First-principles data

compound & space group & case & measured & method & remark & result \\
\hline
Hg2GeSiAs4 & P1 & - & - & GGA-PBEsol & - & average volume per atom 25 Å^3/atom \\
Sc$_{3}$Mn$_{2}$Pd & P4/mmm, tetragonal & - & - & MACE-MPA-0 (machine-learned potential) & - & Hill-averaged shear modulus G$_{H}$ 33.18 GPa; Young's modulus (Voigt–Reuss–Hill average) 85.57 GPa; elastic stiffness constant C$_{11}$ 98.52 GPa; elastic stiffness constant C$_{12}$ 50.84 GPa; elastic stiffness constant C$_{13}$ 56.10 GPa; elastic stiffness constant C$_{33}$ 87.46 GPa \\
Ca$_{2}$Sc$_{2}$O$_{5}$ & C2/m, monoclinic & - & - & LDA & doubtful: it includes the strain energy of another functional's geometry & heat of formation -3.8 eV per atom \\
Ta$_{2}$MoS$_{4}$Se$_{2}$ & P$\bar{6}$m2, hexagonal & - & - & LDA & - & near-Fermi-level density of states (DOS, window half-width ≈ 0.2 eV) 0.592 states/eV per atom \\
Th3P4-type U$_{3}$Sb$_{4}$ & - & - & saturation moment per atom = 0.686 μB (Th3P4 type) & GGA-PBEsol & - & magnetization M 0.9 μB/atom \\
Mn4Ni5 & I4/mmm & -3% biaxial strain in the (001) plane & - & PBEsol+DMFT & not the ground state & largest lasting magnetic moment of any d shell in the paramagnetic regime 3.141 μ_B; max. instantaneous d moment 3.397 μ_B \\
Mn2Co3PtNi2 & Pmm2 & - & - & GGA-PBEsol & - & longitudinal sound velocity v$_{l}$ (polycrystalline) 5.997 km s⁻¹; isotropic aggregate V$_{S}$ 3.334 km s⁻¹; Θ$_{D}$ (elastic) 495.4 K \\
Li2MoF6 & P312 & -1.5% biaxial strain in the (0001) plane & unstrained Li2MoF6 (P42/mnm): volume = 11.21 Å³/atom (diffraction) & PET-OMat-S (machine-learned potential) & - & average volume per atom 12 Å^3/atom \\